Lu2MgRh (space group Fm-3m) by r²SCAN+rVV10 -> calculated VBM–CBM gap 0.00 eV
B4P4N4Se3 (space group C2/m) by r²SCAN -> calculated VBM–CBM gap 2.13 eV
LiZr3C2O2 (space group R-3m) by r²SCAN -> calculated VBM–CBM gap 0.00 eV
Ca4Rh6TlP6 (space group Im-3m) by r²SCAN -> calculated VBM–CBM gap 0.00 eV
double perovskite Ba2CaTeO6 by HSE -> calculated VBM–CBM gap 5.22 eV
HgF2 (space group Pnma) by r²SCAN -> calculated VBM–CBM gap 1.35 eV
MgSb2O6 (space group P4_2/mnm) by HSE -> calculated VBM–CBM gap 3.20 eV; vs experiment: optical gap = 4.3 eV (powder, optical)
ScPO4 (space group Cmcm) by HSE -> calculated VBM–CBM gap 5.43 eV; vs experiment: ScPO4 (I41/amd): optical gap = 7.5 eV (powder, exciton peak in VUV luminescence excitation spectrum)